Simulation summary

At the DFT (r2SCAN) level, AuCuDy2 in No. 225 shows an electronic DOS in a window of about ±0.2 eV centered on the Fermi energy of 4.228 states/eV per atom, an average vF of 0.869 10⁵ m/s, an electron spin polarization in an energy window around EF of -87.67 % and a largest atomic spin magnetic moment of 4.648 μ_B.

According to DFT-LDA, AlGa2InN2As2 in No. 6 (P = 6 GPa) has an electronic DOS in a window of about ±0.2 eV centered on the Fermi energy of 0.164 states/eV per atom.

At the DFT (PBEsol) level, Hf2ZrN in Cmmm (-1.2% uniaxial strain along [010]) shows a cell volume per atom of 17.1 Å³/atom.

According to DFT (PBEsol), NiAu7 in Fm-3m has a softest optical mode frequency at q = 0 (negative if unstable) of 40.10 cm-1, a λep of 0.165 and an electronic MFP λe (T = 300 K) of 24.84 nm.

At the DFT-LDA level, SnO2 in I4/m shows a calculated minimum vertical band gap of 2.187 eV. As measured, SnO2 (P42/mnm) has a band gap of 3.5 eV (n-type electrode).

According to rMS-RPBEl, FrRb2Ag3Bi2 in R-3m has a cell volume per atom of 39.4 Å³/atom.

According to DFT (r2SCAN), Pb3Nb2O8 in R-3m has a cell volume per atom of 16.2 Å³/atom.

According to HSE06+D3(BJ), β-V2O5 in P21/m (+2.4% uniaxial strain along [100], other dimensions held) has a calculated minimum vertical band gap of 3.413 eV, an E_strain of 2.972 meV atom⁻¹ and a uniaxial stress σ (positive in tension) of 3.176 GPa. In the lab, unstrained V2O5 (Pmmn) shows a smallest direct gap of 2.3 eV (powder, diffuse reflectance).

At the DFT (PBEsol) level, IrRuO4 in P-421m (2 + 2 superlattice) shows a cell volume per atom of 10.4 Å³/atom.

According to DFT (PBEsol), Pb7Se2Te5 in No. 12 has a formation energy of -0.41 eV atom⁻¹.

According to DFT (PBEsol), In2NaRbBr4 in No. 10 has a bulk modulus of 19 GPa.

According to hybrid DFT (HSE06), GaMn3 in No. 225 (remark: without LO-TO splitting) has a top zone-centre optical mode of 210 cm-1.